At the DFT (PBEsol) level, NbMoCo10 in R-3 shows a net magnetization of 0.85 μB per atom. At the DFT (r2SCAN) level, Ni10HgAu in C2/m (+4.5% shear strain between [010] and [100]) shows a net magnetization of 0.56 μB per atom. According to WC, Fe10AlGa5 in Immm has a net magnetization of 1.22 μB per atom. According to r2SCAN+rVV10, C4H12Cl2CoN20 in P4nc (at 4 GPa) has a net magnetization of 0.03 μB per atom. At the DFT (PBEsol) level, cubic VPbO3 shows a net magnetization of 0.07 μB per atom. At the DFT (PBEsol) level, CrFe3PtNi in Pm (remark: doubtful) shows a net magnetization of 0.88 μB per atom. According to mBEEF, CoCu2 in P-3m1 (-1.5% biaxial strain in the (0001) plane) has a net magnetization of 0.58 μB per atom. At the BEEF-vdW level, Cu2CeLa3O8 in Amm2 shows a net magnetization of 0.01 μB per atom. According to DFT (r2SCAN), CrB-type manganese monoboride (+1.6% biaxial strain in the (010) plane) has a net magnetization of 1.01 μB per atom. In experiments on unstrained MnB (Cmcm), the saturation moment per atom is 0.77 μB (10 K, vibrating-sample magnetometry). According to DFT (r2SCAN), Ag6Ti2HfMg3 in Cmmm has a net magnetization of 0.29 μB per atom. According to DFT (r2SCAN), Rh5PtCe2B2 in I4/mmm has a net magnetization of 0.10 μB per atom. At the vdW-DF-cx level, NiPt3 in P4/mmm shows a net magnetization of 0.30 μB per atom. At the HISS level, trimanganese silicide (Mn3Si) in Pm-3n (on the lattice of Mo3Si) shows a net magnetization of 2.99 μB per atom. At the DFT (PBEsol) level, FeV in P4/mmm shows a net magnetization of 0.39 μB per atom. In the lab, FeV (CuZn type, Pm-3m) shows a saturation moment per atom of 0.49 μB (0 K, ordered state). According to DFT (r2SCAN), Ir6AgNi in P4/mmm has a net magnetization of 0.53 μB per atom. At the MGGAC level, β-cobalt (-1% uniaxial strain along [001]) shows a net magnetization of 1.81 μB per atom. In experiments on unstrained Co (fcc, Fm-3m), the saturation moment per atom is 1.753 μB (0 K). According to DFT (r2SCAN), Mg2Cr4CAs in P-3m1 has a net magnetization of 1.44 μB per atom. At the DFT (PBEsol) level, AlPt12Mo3 in P4/mmm shows a net magnetization of 0.27 μB per atom. According to TASK, Zr2Pr2O5S2 in I4/mmm has a net magnetization of 0.36 μB per atom. According to optB86b-vdW, InCoZrMg in F-43m (on the lattice of MgZrIrIn) (remark: doubtful) has a net magnetization of 0.00 μB per atom. According to hybrid DFT (HSE06), CuAg2SiO4 in I-4 has a net magnetization of 0.12 μB per atom. According to LDA+U, FeRbF6 in R-3m (spins up-up-down) has a net magnetization of 0.12 μB per atom. At the DFT (r2SCAN) level, VFe3PtNi in Pmm2 (at 2.5 GPa) (remark: doubtful) shows a net magnetization of 1.15 μB per atom. At the hybrid DFT (HSE06) level, AlCuCo2 in P4/mmm (remark: doubtful: it relaxed to a cell whose proportions differ from the given one's by over 8%) shows a net magnetization of 0.85 μB per atom.